DFT results

Crystal	Symmetry	Case	Theory	Remark	Highest Γ-point phonon frequency [cm⁻¹]	experiment
CaZn2N2	P-3m1	-	PET-MAD-S 1.6 (machine-learned potential)	without LO-TO splitting	467	-
CoNiCu2	Imm2	-	EAM (force field)	without LO-TO splitting	298	-
SrAl2SnO6	R32	-	MACE-MPA-0 (machine-learned potential)	without LO-TO splitting	753	-
Ge2V2Te5	P-3m1	-	rVV10	without LO-TO splitting	177	-
Fe2Ni	Fm-3m	-	MACE-MPA-0 (machine-learned potential)	without LO-TO splitting	229	-
RbCaInP2	P-4m2	under biaxial strain of +2.4% in the (001) plane, other dimensions fixed	MACE-MPA-0 (machine-learned potential)	without LO-TO splitting	262	-
Mg3Cd5Te8	Amm2	Amm2 ordering, 54% unlike pairs	PET-MAD-S 1.6+D3(BJ) (machine-learned potential)	without LO-TO splitting	281	-
MgScAgTl	F-43m	-	r²SCAN	without LO-TO splitting	212	-
CdI2-type MgI2	P-3m1	-	PBE+D3(BJ)	without LO-TO splitting	267	-
Ta3PdSi4	Pm	-	MACE-MPA-0 (machine-learned potential)	doubtful: it relaxed to a cell whose proportions differ from the given one's by over 8%; without LO-TO splitting	401	-
ScAlO3	R-3	-	WC	without LO-TO splitting	692	-
CdZnHf2O6	R3	-	PBEsol	without LO-TO splitting	662	-
Cd2SeTe	R3m	-	r²SCAN	without LO-TO splitting	173	-
MoCrS4	P-6m2	-	SevenNet-0+D3(BJ) (machine-learned potential)	without LO-TO splitting	426	-
Ba2SrHf3O9	P-3m1	-	SevenNet-l3i5 (machine-learned potential)	without LO-TO splitting	790	-
cubic LaH2	-	-	r²SCAN	without LO-TO splitting	963	-
IrMnCoSi	F-43m	-	PBEsol	without LO-TO splitting	290	-
2H-WSe2	P63/mmc	[11-20] axis strained uniaxially by +2%	LDA	without LO-TO splitting	308	unstrained WSe2 (P63/mmc): highest zone-centre phonon 310 cm⁻¹ (resonant Raman scattering)
Ta3Nb5	Pmmm	-	MACE-MPA-0 (machine-learned potential)	without LO-TO splitting	204	-
EuBaTi2O6	P4/mmm	-	MACE-MPA-0 (machine-learned potential)	without LO-TO splitting	639	-
SrPbTi2O6	I-42m	-	PBE	without LO-TO splitting	775	-
InAlAsSb	P3m1	-	PBEsol	without LO-TO splitting	294	-
CoPd2Ni	Cm	-	EAM (force field)	without LO-TO splitting	256	-
MgPb3	Pm-3m	constrained to the MgIn3 lattice	PBEsol	without LO-TO splitting	174	-